{"compound": "orthorhombic perovskite MnNaF3", "method": "OFR2", "computed electronic band gap [eV]": 2.3}
{"compound": "cesium yttrium cadmium selenide CsYCdSe3", "space_group": "#63", "system": "r2SCAN+rVV10 optimized structure", "method": "r²SCANh", "computed electronic band gap [eV]": 3.3, "measured": "optical gap = 2.54 eV (for light along the 11.1 Å axis, at an unstated temperature, by optical absorption, on a single crystal)"}
{"compound": "Zn2P2S6", "space_group": "#12", "system": "r2SCAN+rVV10 optimized structure", "method": "HSE06", "computed electronic band gap [eV]": 3.2, "measured": "optical gap = 3.3 eV (taking the gap as direct, at room temperature, from a Tauc plot of absorption, on a single crystal)"}
{"compound": "BiAgP2Se6", "space_group": "#148", "system": "r2SCAN+rVV10 optimized structure", "method": "HSE06 with spin-orbit coupling", "computed electronic band gap [eV]": 1.6, "measured": "band gap = 1.4 eV (powder, 295 K, diffuse reflectance)"}
{"compound": "MoAg2I4O14", "space_group": "#15", "system": "at the r²SCAN equilibrium geometry", "method": "DD-r²SCANH with spin-orbit coupling", "computed electronic band gap [eV]": 3.8}
{"compound": "monoclinic Ga2Se3", "method": "HSEsol", "computed electronic band gap [eV]": 2.1, "measured": "band gap = 1.98 eV (β, 300 K, electrical)"}
{"compound": "antifluorite K2Se", "space_group": "#225", "system": "r2SCAN+rVV10 optimized structure", "method": "an optimally tuned hybrid with spin-orbit coupling", "computed electronic band gap [eV]": 4.5}
{"compound": "orthorhombic PdSe2", "method": "revPBE+D3", "computed electronic band gap [eV]": 0.0, "measured": "band gap = 0.4 eV (distorted pyrite-type orthorhombic)"}
{"compound": "Tl3PS4", "space_group": "#62", "system": "r2SCAN+rVV10 optimized structure", "method": "CAM-B3LYP", "computed electronic band gap [eV]": 5.2, "measured": "band gap = 2.2 eV (from P K emission and absorption edges, error 0.3 eV, X-ray emission and absorption)"}
{"compound": "downeyite (SeO2)", "method": "HSE06+D3", "computed electronic band gap [eV]": 5.2}
{"compound": "orthorhombic I", "space_group": "#64", "method": "B3LYP", "remark": "it relaxed far from the starting structure", "computed electronic band gap [eV]": 2.5, "measured": "band gap = 1.25 eV (bulk crystalline iodine)"}
{"compound": "Ca3Ga3TaSi2O14", "space_group": "P321", "method": "PBEsol", "computed electronic band gap [eV]": 4.1}
{"compound": "hexagonal InGaO3", "space_group": "P63/mmc", "system": "on the r2SCAN structure", "method": "G0W0@HSE06", "computed electronic band gap [eV]": 4.2, "measured": "InGaO3 (β-Ga2O3 type, C2/m): band gap = 3.3 eV (approximate)"}
{"compound": "WNa3O4Cl", "space_group": "#129", "method": "r²SCAN0", "computed electronic band gap [eV]": 7.4}
{"compound": "demicheleite-(Cl) (BiSCl)", "space_group": "Pnma", "system": "on the r2SCAN+rVV10 structure", "method": "G0W0@r²SCAN", "computed electronic band gap [eV]": 2.8, "measured": "band gap = 1.89 eV (experimental value quoted from Springer Materials)"}
{"compound": "pyrite-type SiP2", "space_group": "#205", "method": "HSEsol", "computed electronic band gap [eV]": 0.0, "measured": "SiP2 (Pnma): optical gap = 2.06 eV (5.5 K, A-exciton photoluminescence)"}